Calculated properties

We ran SOGGA on SnFe3 (P63/mmc) (spins 120° order) and found that its net magnetic moment is 0.00 μB per atom. Experiment gives SnFe3 (P63/mmc) a saturation moment per atom of 1.7 μB (single crystal, 2 K, SQUID magnetometry). We ran DFT-HSE06 on GaAlCu2Co2Ru2 (P4mm) and found that its net magnetic moment is 0.62 μB per atom.